First-principles data

OFR2 predicts that L10 NiFe (space group P4/mmm) (+2.25% shear strain between [100] and [001]) has a calculated energy band gap of 0.00 eV.
vdW-DF-cx gives Si3GeSn2 (space group P3m1, No. 156) (biaxially strained by -2% in the (0001) plane) an electronic DOS in a window of about ±0.4 eV centered on the Fermi energy of 0.174 states/eV per atom.
MACE-MPA-0 (machine-learned potential) gives Zn5CdSiO8 (space group Immm, No. 71) a lowest zone-centre optic mode frequency (negative when imaginary) of 59.12 cm^-1.
SevenNet-l3i5 (machine-learned potential) gives Cs4KCuO2S (space group P4/mmm, No. 123) (remark: without LO-TO splitting) a highest phonon wavenumber at q = 0 (without LO–TO splitting) of 623 cm^-1.
DFT (r2SCAN) predicts that PtCo4Ni3 (space group Pmm2) (+1% biaxial strain in the (010) plane) has an electronic DOS in a window of about ±0.2 eV centered on the Fermi energy of 0.984 states/eV per atom, a DOS spin polarization near E_F of -71.68 % and a maximum atom-resolved spin moment of 1.979 Bohr magnetons.
DFT (r2SCAN) predicts that V4CdO10 (space group Amm2, No. 38) (uniaxially strained by +1.5% along [001]) has an atomic volume of 14.9 Å³ per atom.
hybrid DFT (HSE06) predicts that Li9BiSb2 (space group Immm, No. 71) (biaxially strained by +0.75% in the (001) plane) has a longest Li–neighbour distance in the first coordination sphere of 3.386 angstrom and a strain perpendicular to the (001) plane of -0.118 %.
DFT-PBEsol predicts that CuAg2Sn4 (space group C2/m, No. 12) has an enthalpy of formation of -0.03 eV per atom.
hybrid DFT (HSE06) gives Y3Cu4Ge4 (space group Immm, No. 71) (uniaxially strained by -1.5% along [001]) a calculated energy band gap of 0.00 eV.
DFT-PBEsol gives La2Pt3In3 (space group Amm2) an enthalpy of formation of -0.69 eV per atom.
DFT (r2SCAN) gives Mn3Ni5 (space group Cmmm, No. 65) (uniaxially strained by +2% along [010]) a net spin moment of 1.81 μB per atom.
SevenNet-l3i5 (machine-learned potential) predicts that Mg2ZnO3 (space group P-3m1, No. 164) has a VRH shear modulus G of 77.20 GPa, an E_Hill of 197.8 GPa, an elastic tensor component C11 of 275.1 GPa, an elastic tensor component C12 of 96.17 GPa, an elastic tensor component C13 of 82.30 GPa and an elastic tensor component C33 of 281.5 GPa.
hybrid DFT (HSE06) predicts that Sc2S3 (space group Fddd, No. 70) (under 0.5 GPa) has a lattice constant a of 7.395 angstrom, a cell parameter along the b axis of 10.38 angstrom, a lattice parameter c of 22.04 angstrom, a ρ_calc of 2.922 g/cm^3, a nearest-neighbor distance averaged over all atoms of 2.552 angstrom and a shortest bond length from Sc to its first coordination sphere of 2.549 angstrom. In the lab, Sc2S3 (Fddd) at ambient pressure shows a density of 2.91 g/cm³.
r²SCAN+rVV10 gives PbSe (space group Cmcm, No. 63) (remark: doubtful) an average electron effective mass of 0.15 m_e. Experiment gives PbSe (Fm-3m) an electron mass of 0.07 m_e (300 K).
DFT (r2SCAN) predicts that hexagonal Pd2Si (+1.5% axial strain along [11-20] at fixed cross-section) has a nearest-neighbor distance averaged over all atoms of 2.472 angstrom, a shortest bond length from Pd to its first coordination sphere of 2.421 angstrom and a longest Pd–neighbour distance in the first coordination sphere of 2.864 angstrom.
GFN1-xTB (tight binding) gives B8P6SbAs (space group Amm2, No. 38) (uniaxially strained by -3.6% along [001]) a directionally averaged hole effective mass (harmonic mean) of 0.221 m_e, an E(ε) − E(0) of 12.26 meV atom⁻¹ and an applied uniaxial stress (σ > 0 for tension) of -8.484 GPa.
SevenNet-0 (machine-learned potential) gives MgIr4Ga3 (space group R-3m, No. 166) (under 8 GPa) an atomic volume of 14.0 Å³ per atom.
hybrid DFT (HSE06) gives Fe7Sn7F34 (space group C2/m, No. 12) (remark: not the ground state) a mean radius of the first coordination shell around the tin site of 2.566 angstrom.
PET-OMat-S (machine-learned potential) predicts that Y3SiN (space group Cmcm, No. 63) has a VRH shear modulus G of 44.92 GPa, an E_Hill of 113.7 GPa, a ν_H of 0.265, a longitudinal acoustic velocity (polycrystalline average) of 5.361 km s⁻¹, an aggregate shear-wave velocity V_S of 3.030 km s⁻¹ and a Debye temperature (elastic) of 363.9 K.
vdW-DF-C09 gives Ni2Pd4Cu3In3 (space group P3m1, No. 156) an electronic DOS in a window of about ±0.4 eV centered on the Fermi energy of 0.579 states/eV per atom.
rVV10 gives C2H18CdN2O12S2 (space group P-1, No. 2) (biaxially strained by -0.8% in the (001) plane) an atomic volume of 9.0 Å³ per atom. As measured, unstrained C2H18CdN2O12S2 (P-1) has a volume of 9.09 Å³/atom (293 K, diffraction).
PBEsol+DMFT gives TaPd (space group P4/nmm, No. 129) a maximum long-time d-shell magnetic moment in the paramagnetic phase of 0.000 Bohr magnetons, a largest instantaneous d-shell magnetic moment of 0.820 Bohr magnetons and a mass enhancement m*/m of 1.008.
MACE-MPA-0 (machine-learned potential) predicts that In3TiCu2O6 (space group C2/m, No. 12) (remark: without LO-TO splitting) has a highest phonon wavenumber at q = 0 (without LO–TO splitting) of 628 cm^-1.
DFT-PBEsol gives ordered MoIn0.5Ga0.5O4 (space group Imm2, No. 44) (under 7.5 GPa) an atomic volume of 10.9 Å³ per atom.
PBEsol+DMFT predicts that HfVW2N2 (space group Amm2, No. 38) has a maximum long-time d-shell magnetic moment in the paramagnetic phase of 0.188 Bohr magnetons, a largest instantaneous d-shell magnetic moment of 1.789 Bohr magnetons and a mass enhancement m*/m of 1.104.
hybrid DFT (HSE06) predicts that GePbC (space group I41md, No. 109) has an atomic volume of 20.6 Å³ per atom.
WC predicts that cubic TlBr (space group Pm-3m, No. 221) has a directionally averaged hole effective mass (harmonic mean) of 0.397 m_e. Measurements on it find a hole mass of 0.7 m_e (cubic, polaron).
DFT (r2SCAN) gives Ag2AuIn4 (space group C2/m, No. 12) an atomic volume of 23.1 Å³ per atom.
r²SCAN+SOC gives ZrPo (space group P63/mmc, No. 194) (remark: doubtful: the average over energy may be far from the value at the Fermi level itself, and can even change the other way) an electronic DOS in a window of about ±0.2 eV centered on the Fermi energy of 0.310 states/eV per atom.
SCAN gives CdZn5Se2Te4 (space group P3m1, No. 156) an average electron effective mass of 0.10 m_e.
DFT (r2SCAN) predicts that BeCu2SnTe4 (space group I-4, No. 82) has an atomic volume of 27.1 Å³ per atom.
hybrid DFT (HSE06) predicts that Fe13Ge3 (space group Pm-3m, No. 221) (+3% axial strain along [111] at fixed cross-section) has a net spin moment of 2.37 μB per atom.